crystal	symmetry	case	method	remark	result	experimental value
Sc3InN4	R-3m	-	GGA-PBE	-	elastic stiffness c13 88.68 GPa; elastic stiffness c33 378.8 GPa; elastic stiffness c44 101.9 GPa; Poisson's ratio (Voigt–Reuss–Hill average) 0.233; polycrystalline longitudinal sound velocity 8.132 km/s; speed of sound (shear waves, polycrystal) 4.798 km/s	-
Ge₂Ga₂S₅	No. 164	-	rev-vdW-DF2	-	mass density 4.255 g/cm³; mean nearest-neighbor separation 2.520 angstrom; cell parameter a 3.657 angstrom; lattice parameter c 14.99 angstrom; avg. 1NN shell distance (S site) 2.596 angstrom	-
NaSbO₂	No. 99	(110) biaxial strain, ε = +2%	GW (G0W0 from LDA)	-	computed Eg 2.1 eV	-
PtPdGe2	Pmn21	at 2.5 GPa	SCAN	-	density of electronic states g(E) within roughly 0.2 eV on either side of the Fermi level 0.247 states/eV per atom	-
Ba2ZrTiO6	P4/mmm	-	HSEsol	-	computed Eg^dir 3.441 eV	-
Mn₃MgLi₂O₈	No. 166	(0001) biaxial strain, ε = -2.4%	LAK	-	largest local magnetic moment (spin contribution) 2.930 μB	unstrained Mn3MgLi2O8 (cation-ordered cubic spinel, P4332): ordered moment = 3 μB (powder, for Mn, 1.8 K, SQUID magnetisation isotherm up to 7 T)
CuTlSe2	I-42d	-1.5% biaxial strain in the (110) plane	PBE+D3(BJ)	-	atomic volume 25 Å^3/atom	unstrained CuTlSe2 (I-42d): volume = 24.81 Å³/atom (diffraction)
GdBa	No. 221	(001) biaxial strain, ε = -1%	SevenNet-0 (machine-learned potential)	-	atomic volume 47 Å^3/atom	-
cubic TaNaO₃	-	(001) in-plane biaxial strain of +3%, no out-of-plane cell relaxation	r²SCAN	doubtful	CBM effective mass 0.44 m_0	-
AlMn₂Y₂Sb	No. 38	-	GGA-PBEsol	-	computed Eg 0.0 eV	-
MoB	Cmcm	on the lattice of CrB	DFT-LDA	-	density of electronic states g(E) within roughly 0.2 eV on either side of the Fermi level 0.322 states/eV per atom; average band velocity magnitude at EF 7.575 10⁵ m/s	-
NiIrGeSi	No. 6	constrained to the CoNiGeSi lattice	GGA-PBEsol	-	mean nearest-neighbor separation 2.281 angstrom; ⟨dNN⟩ (Ir site, 10-fold coordination) 2.534 angstrom	-
BiMg₂	No. 187	-	SevenNet-l3i5 (machine-learned potential)	doubtful: it relaxed to a cell whose proportions differ from the given one's by over 8%	formation energy from the elements 0.0 eV per atom	-
ordered Hg₀.₄Zn₀.₆S₀.₈Se₀.₂	No. 160	-	r²SCAN	doubtful: it includes the strain energy of another functional's geometry	formation energy from the elements -0.6 eV per atom	-
Ga8PAs7	Cm	+1.8% shear strain between [001] and [010]	PBE+D3(BJ)	doubtful: the gap is so narrow that the bands may be inverted	CBM effective mass 0.02 m_0	-
WNbC2	R-3m	-	GGA-PBEsol	-	atomic volume 11 Å^3/atom	-